LiAu<sub>3</sub>Er<sub>4</sub> (space group P4/mmm) by PET-OMat-S (machine-learned potential) (remark: not the ground state; without LO-TO splitting) -> highest optical phonon frequency at Γ 323 cm^-1
Cd<sub>4</sub>Sr (space group I4/mmm) by r2SCAN+rVV10 -> DOS within ~0.2 eV of E<sub>F</sub> 0.494 states/eV per atom
Mn2PdGe (space group P4/mmm) by HSE03 -> magnetic moment per atom 2.12 μB/atom
ZrHf<sub>3</sub>C<sub>4</sub> (space group I4/mmm) by HSE06 -> DOS within ~0.2 eV of E<sub>F</sub> 0.095 states/eV per atom
YSc2InN4 (space group I4/mmm), +1% uniaxial strain along [110] by DD-RSH-CAM -> calculated electronic band gap 1.72 eV
Ta<sub>2</sub>TiC<sub>2</sub> (space group Immm) by LDA -> DOS within ~0.2 eV of E<sub>F</sub> 0.477 states/eV per atom
Zr<sub>4</sub>CN<sub>3</sub> (space group R-3m), under +3% shear between [0001] and [1-100] by HSE06 -> calculated electronic band gap 0.00 eV
AlZnPSe (space group R3m) by r2SCAN (remark: without LO-TO splitting) -> highest optical phonon frequency at Γ 437 cm^-1
trigonal Cs2LiScCl6 (space group P-3m1) by r2SCAN -> directionally averaged hole effective mass (harmonic mean) 2.102 m0
AgBO<sub>2</sub> (space group C2/m) by optB86b-vdW -> calculated min. direct gap 1.859 eV
TiW<sub>2</sub>Ta (space group Imm2), with the lattice vectors of TaW<sub>2</sub>Mo by MACE-MPA-0 (machine-learned potential) (remark: without LO-TO splitting) -> highest optical phonon frequency at Γ 263 cm^-1
Fe<sub>2</sub>LaSi (space group R-3m) by r2SCAN -> DOS within ~0.2 eV of E<sub>F</sub> 0.728 states/eV per atom, average Fermi velocity 3.670 10⁵ m/s, spin polarization around the Fermi energy -12.55 %, highest spin magnetic moment among all atomic sites 2.170 μ_B
Fe2InPb (space group Imm2) by r2SCAN+rVV10 -> magnetic moment per atom 1.25 μB/atom
Ti<sub>2</sub>Ge (space group P4/nmm) by PBEsol -> basal-plane resistivity due to electron-phonon scattering at 300 K 33.44 μΩ·cm, phonon-limited electrical resistivity ρ<sub>c</sub> at 300 K 81.79 μΩ·cm, electron-phonon coupling parameter 0.487, conduction-electron mean free path at 300 K 3.493 nm
HgZnSe2 (space group Cm), at 2 GPa by evGW@r2SCAN -> calculated min. direct gap 0.999 eV
Ga<sub>3</sub>InSb<sub>4</sub> (space group Pmm2) by HSE06 -> average electron effective mass 0.03 m0
AlSb, uniaxial strain ∥ [110]: +2%, transverse dimensions constant by r2SCAN (remark: without LO-TO splitting) -> highest optical phonon frequency at Γ 311 cm^-1; vs measured: unstrained AlSb (F-43m): highest zone-centre phonon = 319 cm⁻¹ (infrared reststrahlen reflectivity)
GeF<sub>4</sub> (space group I-43m) by vdW-DF3-opt1 (remark: without LO-TO splitting) -> highest optical phonon frequency at Γ 721 cm^-1
SiSn (space group P6<sub>3</sub>mc), +2% equibiaxial strain in (0001) by HSE06 (remark: without LO-TO splitting) -> highest optical phonon frequency at Γ 354 cm^-1
BiSI (space group C2/m) by rev-vdW-DF2 -> lowest ω<sub>opt</sub>(Γ) (< 0 if imaginary) 37.82 cm^-1
Al<sub>2</sub>Ni<sub>4</sub>ZrSc (space group P-6m2) by HSE12s+SOC -> atomic volume 14.3 Å3/atom
ScTe<sub>2</sub> (space group C2/m) by HSE06 -> calculated electronic band gap 0.00 eV
FeCoSnSi3 (space group C2) by PBEsol -> incompressibility 171 GPa
Al<sub>8</sub>P<sub>4</sub>As<sub>3</sub>Sb (space group P3m1), uniaxial strain ∥ [11-20]: -2.25%, transverse dimensions constant by r2SCANh -> calculated min. direct gap 1.343 eV
AlScN<sub>2</sub> (space group R3m), external pressure of 6 GPa by r2SCAN -> lowest ω<sub>opt</sub>(Γ) (< 0 if imaginary) 164.4 cm^-1, isotropic average of the lattice thermal conductivity tensor at 300 K 88.64 W/m·K, in-plane (⊥ c) lattice thermal conductivity at 300 K 105.5 W/m·K, lattice thermal conductivity in the c direction at 300 K 54.86 W/m·K, lattice thermal conductivity (κ<sub>xx</sub> + κ<sub>yy</sub> + κ<sub>zz</sub>)/3 at 300 K with one isotope per element 88.71 W/m·K
LiCaCoH6 (space group F-43m), -1% biaxial strain in the (110) plane by PBEsol -> energy relative to the unstrained structure 0.529 meV atom⁻¹, average in-plane stress (σ<sub>xx</sub> + σ<sub>yy</sub>)/2 (tensile > 0) -1.034 GPa
In4AlGaP2As4 (space group Cm), -1.5% biaxial strain in the (001) plane by r2SCAN -> atomic volume 25.1 Å3/atom
Al<sub>2</sub>ScN<sub>3</sub> (space group Cmc2<sub>1</sub>) by HSE06 -> calculated electronic band gap 3.92 eV
Tl<sub>3</sub>InP<sub>2</sub>Bi<sub>2</sub> (space group C2) by r2SCAN -> crystal density 7.563 g/cm^3, average nearest-neighbor distance 2.691 Å, cell parameter a 14.23 Å, b-axis lattice constant 6.472 Å, c lattice constant 6.453 Å, angle between the a and c axes of the conventional cell 116.8 °
HgCd<sub>5</sub>Te<sub>6</sub> (space group P3m1) by r2SCAN -> lowest ω<sub>opt</sub>(Γ) (< 0 if imaginary) 16.66 cm^-1, isotropic average of the lattice thermal conductivity tensor at 300 K 2.132 W/m·K, in-plane (⊥ c) lattice thermal conductivity at 300 K 2.277 W/m·K, lattice thermal conductivity (κ<sub>xx</sub> + κ<sub>yy</sub> + κ<sub>zz</sub>)/3 at 300 K with one isotope per element 2.152 W/m·K
GaAlV<sub>6</sub> (space group Pm-3) by PBEsol -> ΔE<sub>f</sub> -0.17 eV/atom
AgGeNO (space group Pmc21) by r2SCAN+D3(BJ)-ATM -> mean electronic dielectric constant ε<sub>∞</sub> 5.061, mean long-wavelength refractive index 2.250